Computed values

According to MACE-MPA-0 (machine-learned potential), nickel germanide (Ni$_3$Ge$_4$) (C2/m) has a formation energy of -0.25 eV/atom.
According to HSEsol, the Rh-In compound Rh$_3$In$_4$ (R$\bar{3}$m) has a theoretical band gap of 0.00 eV.
According to GGA-PBEsol, K2N2Cl (C2/m) (+2.25% uniaxial strain along [100]) has a theoretical band gap of 0.00 eV.
According to rev-vdW-DF2, PtSi$_2$O$_4$ (P2$_1$/c) (uniaxial ε_[100] = -3%, ε$_⊥$ = 0) has a theoretical band gap of 0.84 eV.
At the SCAN level, Pb$_2$Cd$_2$S$_3$Se (Pmm2) shows a threshold energy for strong absorption (10 per micrometer) of 2.331 eV, a R(589 nm) of 27.67 %, a refractive index at 589 nm of 3.198, an Im(ñ) at 589 nm of 0.247, a refractive index at 193 nm of 1.441 and an Im(ñ) at 193 nm of 1.814.
According to HSE, cesium mercury gallium fluoride (CsHgGaF$_6$) (P312) (shear strain of +3% between the [11$\bar{2}$0] and [1$\bar{1}$00] directions) has an avg. NN distance r$_{NN}$ of 2.076 angstrom, a shortest Cs nearest-neighbour distance of 2.996 angstrom and a longest Cs bond length in the first coordination shell of 3.049 angstrom.
At the GFN1-xTB (tight binding) level, WMo2S4Se2 (P3m1) (remark: doubtful: it relaxed to a cell whose proportions differ from the given one's by over 8%) shows a volume of 18.6 Å3/atom.
At the AM05 level, MgSiO3 post-perovskite (Cmcm) shows an electron effective mass m* of 0.38 m0.
According to r²SCAN, Tl$_2$GeSe$_3$ (P$\bar{1}$) has a unit-cell edge length a of 6.999 angstrom, a lattice parameter b of 7.070 angstrom, a c-axis length of 8.818 angstrom, a crystal density of 6.527 g/cm^3, an avg. NN distance r$_{NN}$ of 2.610 angstrom and a shortest Ge nearest-neighbour distance of 2.317 angstrom. Experiment gives it a = 6.925, b = 6.934, c = 8.771 Å (X-ray diffraction, on the paper's own axes) and a density of 6.81 g/cm³ (triclinic, X-ray density).
At the SCAN level, LaSc3S6 (Imm2) (remark: doubtful: it includes the strain energy of another functional's geometry) shows a formation energy of -2.17 eV/atom.
At the PET-OMat-S (machine-learned potential) level, Ru2CuAl4 (I4/mmm) shows a wavenumber of the lowest-lying optical phonon at the Brillouin zone centre (negative if imaginary) of 101.8 cm^-1.
According to MACE-MPA-0+D3(BJ) (machine-learned potential), Cs3Au2I (P4/mmm) has a K$_0$ of 14 GPa.
At the r²SCAN level, the Y-Pd-Sn compound YPd$_2$Sn$_2$ (I4/mmm) shows a volume of 22.0 Å3/atom.
According to HSE, SrPt2P2 (I4/mmm) has a density of states N(E) averaged over approximately E$_F$ ± 0.2 eV of 0.304 states/eV per atom.
According to DFT-LDA, Cs$_2$HfI$_3$Cl$_3$ (Fmm2) (remark: doubtful: it includes the strain energy of another functional's geometry) has a formation energy of -1.87 eV/atom.
According to GGA-PBEsol, Sr$_5$N$_2$Se$_2$ (C2/m) has a volume of 25.7 Å3/atom.
According to GGA-PBEsol, SrInAlF6 (P312) has a formation energy of -3.17 eV/atom.
According to r²SCAN, V4N3 (I4/mmm) has a density of states N(E) averaged over approximately E$_F$ ± 0.2 eV of 0.577 states/eV per atom.
According to GGA-PBEsol, PuO (R-3m) has a K$_0$ of 164 GPa.
According to BEEF-vdW, the Ti-Co-Zn compound Ti$_8$CoZn$_3$ (P4/mmm) (shear strain of +3% between the [110] and [001] directions) has a net spin moment of 0.03 Bohr magnetons per atom.
At the GGA-PBEsol level, tetrataenite (NiFe) (shear strain of +2.25% between the [100] and [001] directions) shows an avg. NN distance r$_{NN}$ of 2.463 angstrom, a shortest Ni nearest-neighbour distance of 2.463 angstrom and a longest Ni bond length in the first coordination shell of 2.503 angstrom.
According to PET-OMat-S+D3(BJ) (machine-learned potential), ordered Sn$_{0.375}$Ge$_{0.3125}$Si$_{0.3125}$ (P3m1) has a volume of 26.5 Å3/atom.
According to HSE, strontium copper nickel fluoride (SrCu$_2$NiF$_8$) (P2/m) (remark: not the ground state) has a net spin moment of 0.33 Bohr magnetons per atom.
At the HSE level, Pb$_3$Mg$_3$S$_2$Se$_4$ (P$\bar{3}$m1) shows a theoretical band gap of 0.95 eV.